Calculated properties

* Ga6Te3Se2S, sheet, +1% biaxial strain in its plane: GGA-PBE (remark: doubtful) electron affinity 4.19 eV
* zinc sulfide (ZnS) in P6$_{3}$mc: r²SCAN calculated smallest direct gap 2.723 eV [observed: ZnS (sphalerite, F-43m): band gap 3.6 eV]
* VWSi2 in Pmmm: AM05 density of states within about 0.2 eV of the Fermi level 0.653 states/eV per atom, mean Fermi velocity 5.203 10⁵ m/s
* Ag: GFN1-xTB (tight binding) volume 18.9 Å³ per atom [observed: volume 17.05 Å³/atom (293 K, diffraction)]